Computed values

We ran PET-OMat-S (machine-learned potential) on V4CN3 (Pm-3m) and found that its longitudinal acoustic velocity (polycrystalline average) is 9.188 km s⁻¹, its polycrystalline transverse sound velocity is 5.082 km s⁻¹ and its Debye temperature from elastic constants is 815.4 K.
We ran LDA on rock-salt SnS (Fm-3m) and found that its longitudinal acoustic velocity (polycrystalline average) is 4.557 km s⁻¹, its polycrystalline transverse sound velocity is 2.519 km s⁻¹ and its Debye temperature from elastic constants is 293.2 K. In the lab, SnS (Pnma) shows a longitudinal speed of sound of 3715 m/s (ultrasonic pulse echo), a transverse speed of sound of 1701 m/s (ultrasonic pulse echo) and a Debye temperature of 190 K (effective lattice temperature seen by Sn, high-temperature region, 119Sn Mössbauer recoil-free fraction).
We ran MACE-MPA-0 (machine-learned potential) on Lu2ZnS4 (Fd-3m) (cell parameters taken from Lu2CdS4) and found that its longitudinal acoustic velocity (polycrystalline average) is 4.044 km s⁻¹, its polycrystalline transverse sound velocity is 2.353 km s⁻¹ and its Debye temperature from elastic constants is 266.9 K.
We ran r²SCAN on hcp Zr and found that its longitudinal acoustic velocity (polycrystalline average) is 4.833 km s⁻¹, its polycrystalline transverse sound velocity is 2.532 km s⁻¹ and its Debye temperature from elastic constants is 294.4 K. In experiments on it, the longitudinal speed of sound is 4650 m/s (hexagonal, 298 K), the transverse speed of sound is 2250 m/s (hexagonal, 298 K) and the Debye temperature is 290 K (calorimetric, limit T to 0 K).
We ran GFN1-xTB (tight binding) on VN (Fm-3m) (at 9 GPa) and found that its longitudinal acoustic velocity (polycrystalline average) is 6.098 km s⁻¹, its polycrystalline transverse sound velocity is 2.761 km s⁻¹ and its Debye temperature from elastic constants is 465.4 K. As measured, VN (NaCl type, Fm-3m) at ambient pressure has a Debye temperature of 527 K (298 K, diffraction, X-ray Debye-Waller factors).
When GeSb (Fm-3m) is calculated with PET-OMat-S (machine-learned potential), the longitudinal acoustic velocity (polycrystalline average) is 3.753 km s⁻¹, the polycrystalline transverse sound velocity is 1.726 km s⁻¹ and the Debye temperature from elastic constants is 198.7 K.
We ran MACE-MPA-0 (machine-learned potential) on GaSb (F-43m) (cell parameters taken from InSb) and found that its longitudinal acoustic velocity (polycrystalline average) is 2.945 km s⁻¹, its polycrystalline transverse sound velocity is 2.040 km s⁻¹ and its Debye temperature from elastic constants is 199.8 K. When GaSb (F-43m) is measured, the Debye temperature is 269 K (from the low-temperature elastic constants, on a single crystal). When unstrained GaSb (F-43m) is measured, the longitudinal speed of sound is 4.26 km/s (298 K) and the transverse speed of sound is 2.52 km/s.
When NiSi (Pmmn) is calculated with GGA-PBE, the longitudinal acoustic velocity (polycrystalline average) is 6.469 km s⁻¹, the polycrystalline transverse sound velocity is 3.260 km s⁻¹ and the Debye temperature from elastic constants is 479.3 K. When NiSi (Pnma) is measured, the Debye temperature is 497 K (single crystal, calorimetric, T^3 term of the low-temperature specific heat).
When Sn4Se3S (Pm-3m) (on the lattice of Pb4Se3S) is calculated with GGA-PBE, the longitudinal acoustic velocity (polycrystalline average) is 3.600 km s⁻¹, the polycrystalline transverse sound velocity is 2.157 km s⁻¹ and the Debye temperature from elastic constants is 230.2 K.
We ran PET-OMat-S (machine-learned potential) on TiPtSi (F-43m) and found that its longitudinal acoustic velocity (polycrystalline average) is 5.416 km s⁻¹, its polycrystalline transverse sound velocity is 2.842 km s⁻¹ and its Debye temperature from elastic constants is 367.5 K.
When Ta4InTe4Se4 (F-43m) is calculated with PET-MAD-S 1.6 (machine-learned potential), the longitudinal acoustic velocity (polycrystalline average) is 3.007 km s⁻¹, the polycrystalline transverse sound velocity is 1.335 km s⁻¹ and the Debye temperature from elastic constants is 150.0 K.
When half-Heusler YPdBi is calculated with MACE-MPA-0 (machine-learned potential), the longitudinal acoustic velocity (polycrystalline average) is 3.637 km s⁻¹, the polycrystalline transverse sound velocity is 1.874 km s⁻¹ and the Debye temperature from elastic constants is 212.4 K.
When ScNi3 (Pm-3m) (cell parameters taken from ScPd3) is calculated with PET-OMat-S (machine-learned potential), the longitudinal acoustic velocity (polycrystalline average) is 3.693 km s⁻¹, the polycrystalline transverse sound velocity is 2.407 km s⁻¹ and the Debye temperature from elastic constants is 311.2 K.
When TiTaRu2 (Fm-3m) is calculated with PET-OMAD-S (machine-learned potential), the longitudinal acoustic velocity (polycrystalline average) is 5.261 km s⁻¹, the polycrystalline transverse sound velocity is 2.522 km s⁻¹ and the Debye temperature from elastic constants is 343.5 K.
We ran MACE-MPA-0 (machine-learned potential) on Ba2YPaO6 (Fm-3m) and found that its longitudinal acoustic velocity (polycrystalline average) is 5.486 km s⁻¹, its polycrystalline transverse sound velocity is 3.019 km s⁻¹ and its Debye temperature from elastic constants is 385.9 K.
When Cs2MoCdF6 (Fm-3m) is calculated with r²SCAN (remark: doubtful), the longitudinal acoustic velocity (polycrystalline average) is 3.545 km s⁻¹, the polycrystalline transverse sound velocity is 1.761 km s⁻¹ and the Debye temperature from elastic constants is 219.7 K.
When fcc Ti is calculated with CHGNet 0.3.0 (machine-learned potential), the longitudinal acoustic velocity (polycrystalline average) is 4.484 km s⁻¹, the polycrystalline transverse sound velocity is 1.153 km s⁻¹ and the Debye temperature from elastic constants is 151.2 K. Experimentally, Ti (P63/mmc) has a longitudinal speed of sound of 6.07 km/s (polycrystal, 295 K) and a transverse speed of sound of 3.12 km/s. Experimentally, Ti (phase not stated) has a Debye temperature of 420 K (low temperature limit).
We ran GGA-PBEsol on rock-salt InN (Fm-3m) and found that its longitudinal acoustic velocity (polycrystalline average) is 6.090 km s⁻¹, its polycrystalline transverse sound velocity is 3.468 km s⁻¹ and its Debye temperature from elastic constants is 493.7 K. When InN (P63mc) is measured, the Debye temperature is 660 K (298 K).
We ran SevenNet-0 (machine-learned potential) on VMn2Sn (Fm-3m) and found that its longitudinal acoustic velocity (polycrystalline average) is 5.585 km s⁻¹, its polycrystalline transverse sound velocity is 2.682 km s⁻¹ and its Debye temperature from elastic constants is 375.1 K.
When rock-salt CsF (Fm-3m) is calculated with r²SCAN, the longitudinal acoustic velocity (polycrystalline average) is 2.933 km s⁻¹, the polycrystalline transverse sound velocity is 1.506 km s⁻¹ and the Debye temperature from elastic constants is 166.9 K. Experimentally, it has a Debye temperature of 245 K.
When GeSi11 (Pmm2) is calculated with r²SCAN, the longitudinal acoustic velocity (polycrystalline average) is 8.449 km s⁻¹, the polycrystalline transverse sound velocity is 5.106 km s⁻¹ and the Debye temperature from elastic constants is 614.7 K.
When Ge3As4 (P-43m) is calculated with GGA-PBEsol, the longitudinal acoustic velocity (polycrystalline average) is 4.317 km s⁻¹, the polycrystalline transverse sound velocity is 2.447 km s⁻¹ and the Debye temperature from elastic constants is 283.6 K.
We ran MEAM (force field) on L12 FeNi3 (Pm-3m) and found that its longitudinal acoustic velocity (polycrystalline average) is 6.017 km s⁻¹, its polycrystalline transverse sound velocity is 3.322 km s⁻¹ and its Debye temperature from elastic constants is 492.3 K. As measured, FeNi3 (phase not stated) has a Debye temperature of 400 K (calorimetric, approximate value, specific heat).
When WC-type WN is calculated with GGA-PBEsol, the longitudinal acoustic velocity (polycrystalline average) is 6.312 km s⁻¹, the polycrystalline transverse sound velocity is 3.335 km s⁻¹ and the Debye temperature from elastic constants is 513.4 K.
When CuCl (F-43m) (cell parameters taken from CuBr) is calculated with MACE-MPA-0 (machine-learned potential), the longitudinal acoustic velocity (polycrystalline average) is 3.249 km s⁻¹, the polycrystalline transverse sound velocity is 1.791 km s⁻¹ and the Debye temperature from elastic constants is 206.8 K. As measured, unstrained CuCl (sphalerite, F-43m) has a Debye temperature of 240 K (300 K). As measured, unstrained CuCl (zincblende, F-43m) has a longitudinal speed of sound of 3.512 km/s (Hill average from single-crystal stiffnesses, ultrasonic pulse) and a transverse speed of sound of 1.456 km/s (Hill average from single-crystal stiffnesses, ultrasonic pulse).
When InBaH3 (Pm-3m) is calculated with SevenNet-0 (machine-learned potential), the longitudinal acoustic velocity (polycrystalline average) is 2.671 km s⁻¹, the polycrystalline transverse sound velocity is 0.934 km s⁻¹ and the Debye temperature from elastic constants is 125.4 K.
We ran PET-MAD-S 1.6 (machine-learned potential) on AgSn3 (Pm-3m) and found that its longitudinal acoustic velocity (polycrystalline average) is 2.850 km s⁻¹, its polycrystalline transverse sound velocity is 1.022 km s⁻¹ and its Debye temperature from elastic constants is 119.1 K.
We ran MACE-MPA-0 (machine-learned potential) on CsCl-type RuSi and found that its longitudinal acoustic velocity (polycrystalline average) is 7.414 km s⁻¹, its polycrystalline transverse sound velocity is 3.744 km s⁻¹ and its Debye temperature from elastic constants is 536.8 K.
When rock-salt PbTe (Fm-3m) is calculated with r²SCAN, the longitudinal acoustic velocity (polycrystalline average) is 3.111 km s⁻¹, the polycrystalline transverse sound velocity is 1.817 km s⁻¹ and the Debye temperature from elastic constants is 183.5 K. Experimentally, it has a longitudinal speed of sound of 2807 m/s, or 2.807 km/s, a transverse speed of sound of 1610 m/s (300 K, ultrasonic pulse-echo) and a Debye temperature of 125 K (cubic, single crystal).
We ran MACE-MPA-0 (machine-learned potential) on ThRu2 (Fd-3m) and found that its longitudinal acoustic velocity (polycrystalline average) is 3.902 km s⁻¹, its polycrystalline transverse sound velocity is 0.998 km s⁻¹ and its Debye temperature from elastic constants is 127.3 K.
We ran PET-OMAD-S (machine-learned potential) on IrAl (Pm-3m) (cell parameters taken from NiAl) and found that its longitudinal acoustic velocity (polycrystalline average) is 6.624 km s⁻¹, its polycrystalline transverse sound velocity is 3.508 km s⁻¹ and its Debye temperature from elastic constants is 513.7 K.
When rock-salt CrN (Fm-3m) is calculated with PET-OMat-S (machine-learned potential) (remark: not the ground state), the longitudinal acoustic velocity (polycrystalline average) is 7.830 km s⁻¹, the polycrystalline transverse sound velocity is 4.672 km s⁻¹ and the Debye temperature from elastic constants is 745.9 K.